Calculated properties

monoclinic BeCd5S4Se2 (Cm)
functional: r²SCAN
D_calc: 4.857 g/cc
average nearest-neighbour interatomic distance: 2.434 angstrom
cell parameter a: 15.24 angstrom
lattice constant b: 4.056 angstrom
c-axis lattice parameter: 9.835 angstrom
β angle of the conventional unit cell: 105.4 deg

cubic FeRhCoSi (F-43m)
functional: MACE-MPA-0 (machine-learned potential)
remark: doubtful: the cell is unstable against strain in DFT
Hill shear modulus: 62.67 GPa
isotropic Young's modulus in the Voigt–Reuss–Hill (VRH) scheme: 172.4 GPa
stiffness matrix element C11: 268.0 GPa
stiffness matrix element C12: 211.1 GPa
stiffness matrix element C44: 105.6 GPa
Hill-averaged Poisson ratio: 0.375

orthorhombic SiO2 (silicon dioxide) (Ibam)
functional: Tersoff (force field)
average volume per atom: 14.4 Å³ per atom
observed: SiO2 (P3121): volume 12.62 Å³/atom (diffraction)

trigonal GaAl3As4 (P3m1)
functional: PBEsol
remark: doubtful
static relative permittivity: 12.4

MoSi2-type Ti2Pd (I4/mmm), -2.25% [100] uniaxial strain
functional: LDA
remark: without LO-TO splitting
highest-frequency Γ mode without LO–TO splitting: 323 cm-1

monoclinic Sr2Sb2O2S3 (C2/m), biaxially strained by -2.4% in the (001) plane
functional: PBEsol+D3
average volume per atom: 20.2 Å³ per atom

monoclinic GeCu2O4 (C2/c)
functional: r²SCAN
remark: without LO-TO splitting
highest-frequency Γ mode without LO–TO splitting: 779 cm-1

rhombohedral Na2LaO6I (R-3), biaxially strained by +1% in the (11-20) plane
functional: r²SCAN
lowest optical-branch frequency at the BZ center (negative for an imaginary mode): 101.0 cm-1
one-third of the trace of the high-frequency dielectric tensor: 3.392
zero-frequency electronic refractive index (directional average): 1.842

rhombohedral CuInAl3GaS8 (R3m)
functional: SevenNet-0 (machine-learned potential)
formation energy from the elements: -0.82 eV atom⁻¹

tetragonal Ca2CuAl7 (P4mm)
functional: HSE06
electronic DOS in a window of about ±0.2 eV centered on the Fermi energy: 0.200 states/eV per atom

rhombohedral SrCaBr2 (R-3m)
functional: r²SCAN-L
electronic DOS in a window of about ±0.2 eV centered on the Fermi energy: 0.593 states/eV per atom
average v_F: 3.040 10⁵ m/s

orthorhombic In2Ga4AlP7 (Imm2)
functional: PET-MAD-S 1.6 (machine-learned potential)
bulk modulus K: 74 GPa

Pd5AlGe (P4/mmm)
functional: SCAN
remark: doubtful: it includes the strain energy of another functional's geometry
formation energy from the elements: -0.66 eV atom⁻¹

cubic TlPdF3 (Pm-3m)
functional: LDA
electronic DOS in a window of about ±0.4 eV centered on the Fermi energy: 0.282 states/eV per atom

orthorhombic Ba2PdO4 (Cmmm)
functional: HSE06
theoretical band gap E_g: 1.71 eV

tetragonal HfGeSe (P4/nmm)
functional: PET-OMAD-S (machine-learned potential)
average volume per atom: 18.3 Å³ per atom
observed: volume 18.61 Å³/atom (diffraction)

orthorhombic AgZrZnSn (Pmmm)
functional: PBEsol
formation energy from the elements: -0.34 eV atom⁻¹

orthorhombic Ge3Si (Pmma), biaxially strained by +1.5% in the (010) plane
functional: r²SCAN
lowest optical-branch frequency at the BZ center (negative for an imaginary mode): 75.88 cm-1

cubic Ni3Si (trinickel silicide) (Pm-3m)
functional: PET-OMat-S (machine-learned potential)
average volume per atom: 10.7 Å³ per atom

orthorhombic TiNi3 (Fmmm)
functional: OFR2
average volume per atom: 11.4 Å³ per atom
observed: TiNi3 (P63/mmc): volume 11.67 Å³/atom (diffraction)

corundum vanadium trioxide (R-3c)
functional: PBEsol+DMFT
largest local d moment surviving at long times in the paramagnet: 1.088 μ_B
largest instantaneous d-shell magnetic moment: 1.884 μ_B
quasiparticle mass renormalization: 3.064

trigonal Cd2Be2SeTe3 (P3m1)
functional: HSE03
theoretical smallest direct gap: 1.350 eV

hexagonal V4AgAlC2 (P-6m2)
functional: r²SCAN
electrical resistivity at 300 K: 33.2 μΩ-cm

orthorhombic La2RuPd (Amm2)
functional: r²SCAN
cell parameter a: 4.574 angstrom
lattice constant b: 4.152 angstrom
D_calc: 8.248 g/cc

Fe3PtPd2 (Cmmm)
functional: LDA
remark: doubtful: it includes the strain energy of another functional's geometry
formation energy from the elements: -0.03 eV atom⁻¹

monoclinic Cu2MgGeSSe3 (Cm), under 2 GPa pressure
functional: PET-OMat-S (machine-learned potential)
remark: without LO-TO splitting
highest-frequency Γ mode without LO–TO splitting: 337 cm-1

triclinic In4S2Te3Se (P1), ε_biax = +2% in the (010) plane, all other strains zero
functional: SCAN+rVV10
theoretical band gap E_g: 1.28 eV

Ta5NbRh2 (P-4m2)
functional: HSE06
electronic DOS in a window of about ±0.2 eV centered on the Fermi energy: 0.328 states/eV per atom

trigonal Ge3C (P3m1)
functional: LDA
average volume per atom: 16.9 Å³ per atom

In2Ga2SSe3 (Pm), -1% biaxial strain in the (001) plane
functional: rVV10
lowest optical-branch frequency at the BZ center (negative for an imaginary mode): 45.46 cm-1

rhombohedral In2BiS (R-3m)
functional: WC
electronic DOS in a window of about ±0.2 eV centered on the Fermi energy: 0.506 states/eV per atom
average v_F: 7.695 10⁵ m/s

MgCu2SiS4 (Pmn21)
functional: PBEsol
remark: without LO-TO splitting
highest-frequency Γ mode without LO–TO splitting: 511 cm-1